We ran DFT-PBEsol on monoclinic Ag3CuZn (space group #8) and found that its volume is 15.1 Å³/atom.

We ran DFT-r2SCAN on trigonal GeZnSi2O6 (space group #156) and found that its volume is 10.2 Å³/atom.

We ran DFT-r2SCAN on trigonal Al4CuNi (space group #156) and found that its volume is 13.8 Å³/atom.

When hexagonal ordered BCl1.5I1.5 (space group #174) (at 0.5 gigapascals) is calculated with r2SCAN+D3(BJ), the volume is 32.7 Å³/atom.

We ran PET-OMAD-S (machine-learned potential) on hexagonal NiCaSi2 (space group #194) and found that its volume is 16.9 Å³/atom.

We ran DFT-PBEsol on tetragonal TaPb2BiO6 (space group #87) and found that its volume is 14.8 Å³/atom.

When Ge2N2O (space group Imm2) (+1% biaxial strain in the (100) plane) is calculated with DFT-PBEsol, the volume is 14.1 Å³/atom. As measured, unstrained Ge2N2O (Cmc21) has a volume of 13.68 Å³/atom (diffraction).

We ran DFT-r2SCAN on tetragonal Np (neptunium) (space group #129) (biaxial ε∥ = +1%, (001) plane) and found that its volume is 18.4 Å³/atom. Experimentally, unstrained Np (Pnma) has a volume of 19.22 Å³/atom (diffraction).

When Cu2CdSiSeS3 (space group P1) is calculated with SevenNet-l3i5 (machine-learned potential), the volume is 20.5 Å³/atom.

We ran DFT (LDA) on tetragonal CdCN2 (cadmium cyanamide) (space group #122) and found that its volume is 15.9 Å³/atom. In the lab, CdCN2 (R-3m) shows a volume of 13.10 Å³/atom (diffraction).

We ran GFN1-xTB (tight binding) on laitakarite (Bi4Se3) (space group #166) (biaxial ε∥ = -1%, (10-10) plane) and found that its volume is 27.3 Å³/atom. Experimentally, unstrained Bi4Se3 (R-3m) has a volume of 30.08 Å³/atom (diffraction).

When tetragonal CSe2 (carbon diselenide) (space group #136) (at 4 gigapascals) is calculated with HSE06+D3, the volume is 23.5 Å³/atom.

When hexagonal AlSc5 (space group #189) is calculated with DFT-r2SCAN, the volume is 23.0 Å³/atom.

We ran optPBE-vdW on hexagonal Bi2CuAuBa2 (space group #187) (at 6 gigapascals) and found that its volume is 28.9 Å³/atom.

We ran DFT (LDA) on tetragonal La2Mg2Sb2As (space group #139) and found that its volume is 27.4 Å³/atom.

When Sc6BC (space group P2/m) (-1.6% biaxial strain in the (001) plane) is calculated with DFT-r2SCAN, the volume is 20.1 Å³/atom.